Calculated properties

the RPA on the bulk modulus (on r²SCAN's orbitals) run on tetragonal AgGaTe2 (silver gallium telluride) [I-42d, no. 122] finished: bulk modulus in the random-phase approximation = 48 GPa [measured: bulk modulus 41.21 GPa (powder)]
the RPA on the bulk modulus (on r²SCAN's orbitals) run on tetragonal SrCu6As4 [I4/mmm, no. 139] finished: bulk modulus in the random-phase approximation = 91.4 GPa